Ca2SrHf2O7 (I4/mmm)
functional: r2SCAN+D3(BJ)
formation enthalpy: -3.53 eV per atom

BaZrN2 (P4/nmm)
functional: hybrid DFT (HSE06)
theoretical minimum direct energy gap: 2.048 eV
experiment: smallest direct gap 1.99 eV (298 K, diffuse reflectance)

Sr4Au4BiSb3 (P-43m)
functional: hybrid DFT (HSE06)
atomic volume: 29.0 Å³ per atom

Pb5SnTe6 (C2/m)
functional: SCAN+rVV10
formation enthalpy: -0.34 eV per atom

WRu5Al4 (P4/mmm)
functional: BLYP
atomic volume: 14.6 Å³ per atom

ordered Pb2CdSe1.5Te1.5 (Cm)
functional: AM05
theoretical minimum direct energy gap: 0.759 eV

ordered YSc0.5In0.5N2 (P4/mmm), -1.5% biaxial strain parallel to (001)
functional: hybrid DFT (HSE06)
theoretical VBM–CBM gap: 0.88 eV

ScZr3C (Pm-3m)
functional: DFT-LDA
Poisson's ratio (Hill): 0.283
longitudinal wave speed cL in a polycrystal: 6.118 km/s
polycrystalline shear wave velocity: 3.365 km/s
Debye characteristic temperature from elastic data: 420.5 K

RbKCd2Sb2 (P-3m1)
functional: DFT (r2SCAN)
lowest Γ-point phonon frequency excluding acoustic modes (imaginary reported as negative): 34.61 cm-1

ordered In0.5Al0.5S (C2/c)
functional: DFT (PBEsol)
remark: doubtful
average high-frequency dielectric constant: 9.734
long-wavelength index of refraction (isotropic average): 3.120

Ta6W4CuRh (I4/mmm)
functional: PET-MAD-S 1.6 (machine-learned potential)
VRH shear modulus G: 69.66 GPa
E_VRH: 186.7 GPa
maximum phonon frequency at Γ (simulation cell): 185.1 cm-1
enthalpy of mixing ΔH_mix from the P4/mmm end members Ta3W2Cu and Ta3W2Rh: -10.42 meV/atom
Poisson's ratio (Hill): 0.340
longitudinal wave speed cL in a polycrystal: 4.140 km/s

Ti3Mo4 (R-3m)
functional: DFT (PBEsol)
formation enthalpy: -0.13 eV per atom

kesterite AgCuZnSnSe4
functional: DFT (PBEsol)
formation enthalpy: -0.34 eV per atom

γ′-Ni3Al, -0.8% biaxial strain parallel to (001)
functional: DFT (r2SCAN)
density of states N(E) averaged over approximately EF ± 0.2 eV: 0.556 states/eV per atom
mean magnitude of the group velocity on the Fermi surface: 3.161 10⁵ m/s
spin polarisation near the Fermi level: -62.55 %
highest spin moment of any atom: 0.348 μ_B
strain energy per atom: 1.114 meV/atom
mean biaxial stress (tension positive): -2.058 GPa
experiment: unstrained Ni3Al (cubic Cu3Au type (L1_2), Pm-3m): ordered moment 0.075 μB (for Ni, magnetisation)

SiO2 (Ibam), at 6 GPa
functional: r2SCAN+rVV10
remark: doubtful: it relaxed to a cell whose proportions differ from the given one's by over 8%
atomic volume: 10.7 Å³ per atom
experiment: SiO2 (P3121) at ambient pressure: volume 12.58 Å³/atom (diffraction)

WZ GaAs, -1.5% biaxial strain parallel to (11-20)
functional: DFT (PBEsol)
remark: doubtful: two programs disagree under PBEsol
direction-averaged lattice contribution to the thermal conductivity at 300 K: 33.47 W/(m·K)
c-axis κ_lat at 300 K: 33.73 W/(m·K)
Tr(κL)/3 at 300 K with zero isotopic mass variance: 34.06 W/(m·K)
experiment: unstrained GaAs (F-43m): thermal conductivity 0.48 W/(cm K) (rounded guide value), thermal conductivity 46 W/(m K) (typical value)

ordered Ga0.5Al0.5N (Pmmn)
functional: DD-RSH-CAM
theoretical minimum direct energy gap: 4.315 eV

Ca4SeSF4 (C2/m)
functional: DFT (r2SCAN)
maximum phonon frequency at Γ (simulation cell): 324.9 cm-1
enthalpy of mixing ΔH_mix from the P-3m1 end members Ca2SF2 and Ca2SeF2: 4.087 meV/atom

CuNbO3 (C2/m), +1.6% biaxial strain parallel to (001)
functional: DFT (r2SCAN)
remark: doubtful
average high-frequency dielectric constant: 5.755
long-wavelength index of refraction (isotropic average): 2.399

Ba2PtO4 (Cmmm)
functional: DFT (PBEsol)
theoretical minimum direct energy gap: 0.428 eV

BaTe (P6_3/mmc)
functional: HLE16
theoretical minimum direct energy gap: 2.896 eV

Ir2PdGa3 (P4/mmm)
functional: PET-OMat-S (machine-learned potential)
VRH shear modulus G: 53.58 GPa
E_VRH: 146.0 GPa
C11: 289.0 GPa
C12: 102.3 GPa
C13: 152.3 GPa
C33: 204.4 GPa

ordered In0.6Al0.4P0.4Sb0.6 (R3m)
functional: r2SCAN+SOC
formation enthalpy: -0.26 eV per atom

CsRb2Au3Sb2 (R-3m)
functional: DFT (PBEsol)
Debye characteristic temperature from elastic data: 118.8 K